According to LDA, half-Heusler ScAuSn (F-43m) has an atomic volume of 21.5 Å^3/atom. In experiments on it, the volume is 22.04 Å³/atom (diffraction).

According to PET-OMat-S (machine-learned potential), wurtzite indium nitride (P6₃mc) (uniaxial [0001] strain of +1%) has an atomic volume of 16.2 Å^3/atom. Measurements on unstrained InN (P63mc) find a volume of 15.39 Å³/atom (diffraction).

At the LDA level, purple plague (AuAl2) (Fm-3m) (+2% biaxial strain in the (001) plane) shows an atomic volume of 17.9 Å^3/atom. Measurements on unstrained AuAl2 (Fm-3m) find a volume of 18.00 Å³/atom (diffraction).

According to r²SCAN, rocksalt scandium arsenide (pressurized to 10 GPa) has an atomic volume of 18.8 Å^3/atom. In the lab, ScAs (Fm-3m) at ambient pressure shows a volume of 20.39 Å³/atom (diffraction).

At the PET-OMAD-S (machine-learned potential) level, LaIr2 (Fd-3m) shows an atomic volume of 18.7 Å^3/atom. Measurements on it find a volume of 18.92 Å³/atom (diffraction).

At the r2SCAN+SOC level, RuMo₃N₄ (P6̄m2) shows an atomic volume of 10.1 Å^3/atom.

According to GFN1-xTB (tight binding), GaAlP2 (P-4m2) (+3.6% biaxial strain in the (110) plane) has an atomic volume of 22.7 Å^3/atom.

According to PBEsol, YSc₂InN₄ (Cmmm) has an atomic volume of 12.4 Å^3/atom.

At the PBEsol level, cristobalite-type boron phosphate shows an atomic volume of 10.7 Å^3/atom. In experiments on it, the volume is 10.38 Å³/atom (diffraction).

At the r²SCAN level, B2 cobalt aluminide (pressurized to 15 GPa) shows an atomic volume of 10.5 Å^3/atom.

At the PET-OMat-S (machine-learned potential) level, L12 ZrAl3 (Pm-3m) shows an atomic volume of 17.3 Å^3/atom. In the lab, ZrAl3 (I4/mmm) shows a volume of 17.34 Å³/atom (diffraction).

At the PET-OMAD-S (machine-learned potential) level, antifluorite sodium selenide shows an atomic volume of 26.0 Å^3/atom. As measured, Na2Se (Fm-3m) has a volume of 26.31 Å³/atom (diffraction).

According to PBEsol, L10 PtZn (P4/mmm) (pressurized to 5 GPa) has an atomic volume of 13.7 Å^3/atom. Experiment gives PtZn (P4/mmm) at ambient pressure a volume of 14.40 Å³/atom (diffraction).

According to rSCAN, TiSiC₂ (P4̄m2) has an atomic volume of 11.7 Å^3/atom.

At the r²SCAN level, half-Heusler HfNiSi shows an atomic volume of 15.9 Å^3/atom.

According to PBEsol, ordered AlSb₀.₂₅As₀.₇₅ (I4̄2m) has an atomic volume of 24.4 Å^3/atom.

According to PBEsol, K3Na5S4 (P-43m) has an atomic volume of 26.9 Å^3/atom.

At the PET-OMat-S+D3(BJ) (machine-learned potential) level, CdCl2-type cadmium bromide shows an atomic volume of 29.2 Å^3/atom.

At the MACE-MPA-0 (machine-learned potential) level, CaF2-type cobalt disilicide (pressurized to 10 GPa) shows an atomic volume of 12.4 Å^3/atom. Measurements on CoSi2 (Fm-3m) at ambient pressure find a volume of 12.87 Å³/atom (diffraction).

At the PBEsol level, zinc indium selenide (I4̄) shows an atomic volume of 26.5 Å^3/atom. Measurements on it find a volume of 26.60 Å³/atom (diffraction).

At the PBEsol level, stishovite (silica) (pressurized to 5 GPa) shows an atomic volume of 7.7 Å^3/atom. In experiments on SiO2 (P42/mnm) at ambient pressure, the volume is 7.75 Å³/atom (diffraction).

At the PBE level, indium antimonide-I shows an atomic volume of 36.5 Å^3/atom. When InSb (F-43m) is measured, the volume is 33.85 Å³/atom (diffraction).

At the PBEsol level, YGaN₂ (P3m1) (biaxial ε∥ = -3%, (0001) plane) shows an atomic volume of 14.2 Å^3/atom.

At the PET-MAD-S 1.6+D3(BJ) (machine-learned potential) level, Cs2GeF6 (Fm-3m) shows an atomic volume of 19.7 Å^3/atom. In the lab, Cs2GeF6 (Fm-3m) shows a volume of 20.18 Å³/atom (diffraction).